compound & space group & case & theory & result & experiment \\
\hline
ordered MoS1.5Se0.5 & - & atomically thin sheet, isotropic in-plane strain of -1.2% & DFT-r2SCAN & mean distance to the nearest neighbour 2.416 Å; height between the outermost atoms 3.285 Å; shortest distance from Se to its first shell of neighbours 2.520 Å; longest distance from Se to its first shell of neighbours 2.524 Å & - \\
hcp aluminum & P63/mmc & - & DFT-PBEsol & volume 16.4 Å³/atom & Al (Fm-3m): volume = 16.60 Å³/atom (diffraction) \\